First-principles data

## Au₄PdIn (C2/m)
SOGGA results
density of states within about 0.2 eV of the Fermi level: 0.322 states/eV per atom

## BaMn2P2 (P-3m1)
r²SCAN results
remark: doubtful: it relaxed to a cell whose proportions differ from the given one's by over 8%
density of states within about 0.2 eV of the Fermi level: 0.266 states/eV per atom
spin polarisation near the Fermi level: -11.22 %
largest spin moment on one atom: 4.375 μB
lab value: BaMn2P2 (ThCr2Si2-type tetragonal, I4/mmm): ordered moment 4.2 μB (powder, for Mn, neutron diffraction)

## Zr2S (P-3m1)
LDA results
density of states within about 0.2 eV of the Fermi level: 0.492 states/eV per atom
mean Fermi velocity: 3.307 10⁵ m/s

## A15 Ta₃Ge
MS-B86bl results
density of states within about 0.2 eV of the Fermi level: 1.066 states/eV per atom

## Hf₂Mo₃Pt (R3̄m), on the lattice of Hf2Ta3Pt
PBEsol results
density of states within about 0.2 eV of the Fermi level: 1.088 states/eV per atom

## VN₂S₆ (R3), +2.25% biaxial strain in the (0001) plane
r²SCAN+rVV10 results
density of states within about 0.2 eV of the Fermi level: 0.369 states/eV per atom

## CaRhGeSi₂ (I4mm)
LDA+SOC results
density of states within about 0.2 eV of the Fermi level: 0.363 states/eV per atom

## Ca₂GaSi (Amm2)
PBEsol results
density of states within about 0.2 eV of the Fermi level: 0.332 states/eV per atom
mean Fermi velocity: 4.092 10⁵ m/s
Drude plasma energy (mean over directions): 2.548 eV
resistivity times mean free path, ρλ (mean over directions): 34.84 10⁻¹⁶ Ω m²

## LiCu3 (Pm-3m), +3.6% shear strain between [110] and [001]
vdW-DF2 results
remark: doubtful
density of states within about 0.2 eV of the Fermi level: 0.358 states/eV per atom
mean Fermi velocity: 7.629 10⁵ m/s

## Nb2Sn (Cmmm)
r²SCAN+rVV10 results
density of states within about 0.2 eV of the Fermi level: 0.533 states/eV per atom

## ZrTi₃Ag₄ (P4mm)
PBEsol results
density of states within about 0.2 eV of the Fermi level: 0.594 states/eV per atom
shear modulus (Hill average): 53.62 GPa
Young's modulus (Hill average): 141.3 GPa
elastic constant C11: 219.1 GPa
elastic constant C12: 57.29 GPa
elastic constant C13: 111.6 GPa

## RuIr4 (R-3m)
OFR2 results
density of states within about 0.2 eV of the Fermi level: 0.908 states/eV per atom

## cubic HfV₂, on the lattice of TaV2
HSE06 results
density of states within about 0.2 eV of the Fermi level: 1.470 states/eV per atom

## Ta₂WMo (Fm3̄m)
rSCAN results
remark: doubtful
density of states within about 0.2 eV of the Fermi level: 0.717 states/eV per atom
mean Fermi velocity: 6.716 10⁵ m/s

## La₃AuCu₂ (P4/mmm)
HSE06 results
remark: doubtful
density of states within about 0.2 eV of the Fermi level: 0.705 states/eV per atom

## Ti₃Ru₄Cu (Pmmm), on the lattice of Ti3Ru4Al
LAK results
density of states within about 0.2 eV of the Fermi level: 0.656 states/eV per atom

## Zr₂AgAuZn₂ (P6̄m2), at 2.5 GPa
r²SCAN+rVV10 results
density of states within about 0.2 eV of the Fermi level: 0.529 states/eV per atom

## NbZnI4 (C2/m), on the lattice of NbCdI4
HSE06+D3(BJ) results
density of states within about 0.2 eV of the Fermi level: 0.540 states/eV per atom

## BaSrPtGa (R3m), at 2 GPa
PBEsol results
density of states within about 0.2 eV of the Fermi level: 0.929 states/eV per atom
mean Fermi velocity: 3.010 10⁵ m/s

## TaWPt₆ (P6̄m2)
r²SCAN results
density of states within about 0.2 eV of the Fermi level: 0.402 states/eV per atom

## Hg₄SSe₃ (R3̄m)
rev-vdW-DF2 results
remark: doubtful
density of states within about 0.2 eV of the Fermi level: 0.477 states/eV per atom

## ZrCuInAl (Pmmm)
HSE06 results
density of states within about 0.2 eV of the Fermi level: 0.274 states/eV per atom
mean Fermi velocity: 7.139 10⁵ m/s

## BaAlAu₂Ga (I4̄m2), on the lattice of BaMgAu2Ga
HSE06 results
density of states within about 0.2 eV of the Fermi level: 0.430 states/eV per atom

## Ti₂Ag (I4/mmm), -1% uniaxial strain along [100]
r²SCAN results
density of states within about 0.2 eV of the Fermi level: 0.642 states/eV per atom
mean Fermi velocity: 3.506 10⁵ m/s
energy relative to the unstrained cell: 0.854 meV/atom
uniaxial stress, positive in tension: -1.085 GPa